Sr<sub>3</sub>Nb<sub>2</sub>TiO<sub>9</sub> [P-3m1, trigonal], uniaxial [0001] strain of +0.75%; MACE-MPA-0 (machine-learned potential); ΔE vs. the undeformed cell 0.420 meV/atom; stress along the uniaxial loading direction (positive for tension) 1.371 GPa
Nb<sub>2</sub>WTiO<sub>8</sub> [Pm, monoclinic], under biaxial strain of +1.6% in the (001) plane; r²SCAN (remark: doubtful); ΔE vs. the undeformed cell 4.543 meV/atom
Mg2ZnCl6 [C2/m], +1% biaxial strain in the (001) plane; PBE+D3(BJ); ΔE vs. the undeformed cell 0.996 meV/atom; avg. in-plane stress (+ = tension) 0.868 GPa
β-CuCl; revPBE; V/N 21 A^3/atom [lab value: volume = 21.25 Å³/atom (diffraction)]
lacunar spinel Mo<sub>4</sub>GaSe<sub>8</sub>, ε<sub>biax</sub> = +1.6% in the (001) plane, all other strains zero; PBE (remark: doubtful: the smearing may have much effect on the result); spin polarization around the Fermi energy -30.72 %; maximum spin magnetic moment on a single atom 0.241 μ_B
ZrTiO<sub>4</sub> [I-4m2, tetragonal], ε<sub>biax</sub> = +2% in the (001) plane, all other strains zero; LDA (remark: without LO-TO splitting); highest-frequency Γ mode without LO–TO splitting 622 cm^-1 [lab value: unstrained ZrTiO4 (alloy, Pbcn): highest zone-centre phonon = 799 cm⁻¹ (Raman spectroscopy)]
rhombohedral Ni<sub>3</sub>Se<sub>2</sub> [R32, rhombohedral]; r2SCAN+rVV10; D(E) averaged from about 0.2 eV below to about 0.2 eV above E<sub>F</sub> 0.412 states/eV per atom
GdReO<sub>4</sub>Cl [P-1, triclinic]; PBE+U; net spin moment 1.1 Bohr magnetons per atom
WRuIr2 [Pmm2], +2% uniaxial strain along [001]; r2SCAN+rVV10; D(E) averaged from about 0.2 eV below to about 0.2 eV above E<sub>F</sub> 0.523 states/eV per atom; mean Fermi velocity ⟨v<sub>F</sub>⟩ 5.405 10⁵ m/s
PbSnSe<sub>2</sub> [R-3m, rhombohedral]; MACE-MPA-0 (machine-learned potential); V/N 29 A^3/atom
ZnCdGeSiO<sub>6</sub> [R3, rhombohedral], uniaxial [0001] strain of +1%; PET-OMat-S (machine-learned potential); V/N 11 A^3/atom
NbVO<sub>5</sub> [Cc, monoclinic]; PET-OMat-S (machine-learned potential); G<sub>VRH</sub> 54.48 GPa; polycrystalline Young's modulus (Hill) 138.3 GPa; ν<sub>H</sub> 0.269; longitudinal acoustic velocity (polycrystalline average) 6.198 km s⁻¹; shear sound speed (polycrystalline) 3.484 km s⁻¹; Debye temperature from elastic constants 506.5 K
BaPbOS [R3m, rhombohedral]; RPBE; V/N 26 A^3/atom
Mg<sub>2</sub>ZnO<sub>3</sub> [P3m1, trigonal], P3m1 configuration, 17% heteroatomic pairs; PBEsol+U (remark: doubtful: it includes the strain energy of another functional's geometry); energy relative to the P3m1 ordering with 33% unlike pairs 2.344 meV/atom
As2SeTe2 [C2/m]; PET-OMAD-S+D3(BJ) (machine-learned potential); V/N 24 A^3/atom
InGa<sub>3</sub>Se<sub>4</sub> [P3m1, trigonal]; optB86b-vdW; CBM effective mass 0.09 m0
AuTlAsCl [P3m1, trigonal], under 4 GPa; r²SCAN (remark: doubtful); mean Fermi velocity ⟨v<sub>F</sub>⟩ 2.935 10⁵ m/s
CeTi2Si2Sb [P4mm]; PBE; net spin moment 0.1 Bohr magnetons per atom
BiRuLa2O6 [R3], at 7.5 GPa; vdW-DF-C09; D(E) averaged from about 0.2 eV below to about 0.2 eV above E<sub>F</sub> 0.347 states/eV per atom; spin polarization around the Fermi energy -87.67 %; maximum spin magnetic moment on a single atom 0.716 μ_B
HfSnS<sub>4</sub> [P-3m1, trigonal], under 0.5 GPa; PBE+D3(BJ); volumetric change -1.524 %
Sn<sub>2</sub>Si<sub>4</sub>C<sub>3</sub>Ge<sub>3</sub> [Cm, monoclinic], under biaxial strain of -1.2% in the (010) plane; SCAN; D(E) averaged from about 0.4 eV below to about 0.4 eV above E<sub>F</sub> 0.112 states/eV per atom
simple cubic Ge [Pm-3m, cubic]; PBE; V/N 20 A^3/atom [lab value: Ge (Fd-3m): volume = 22.64 Å³/atom (298 K, diffraction)]
Zr<sub>3</sub>Mn<sub>2</sub>Ga<sub>6</sub> [Pmmn, orthorhombic]; PBE; V/N 17 A^3/atom
Ga<sub>2</sub>In<sub>3</sub>AlN<sub>6</sub> [Pmm2, orthorhombic], under 4 GPa; AM05 (remark: doubtful: the gap is so narrow that the bands may be inverted); directionally averaged hole effective mass (harmonic mean) 0.556 m0